First-principles data

C₇H₄Br₂O [#11], biaxial ε∥ = +3%, (010) plane by DD-RSH-CAM => calculated Eg (direct) 4.505 eV
C₄H₁₀N₂O₄ [#19], biaxial ε∥ = -0.5%, (001) plane by HSE06+D3 => volume 7.7 Å³/atom; vs experiment: unstrained C4H10N2O4 (P212121): volume = 8.11 Å³/atom (diffraction)
FeCo₂Pt₅ [#8] by PBEsol+DMFT => calculated band gap 0.00 eV
Ge₂H₈N₂ [#14], under an applied pressure of 2 GPa by r²SCAN+D3(BJ) (remark: doubtful: two programs disagree under rVV10) => mh* (harmonic average over directions) 2.298 m_0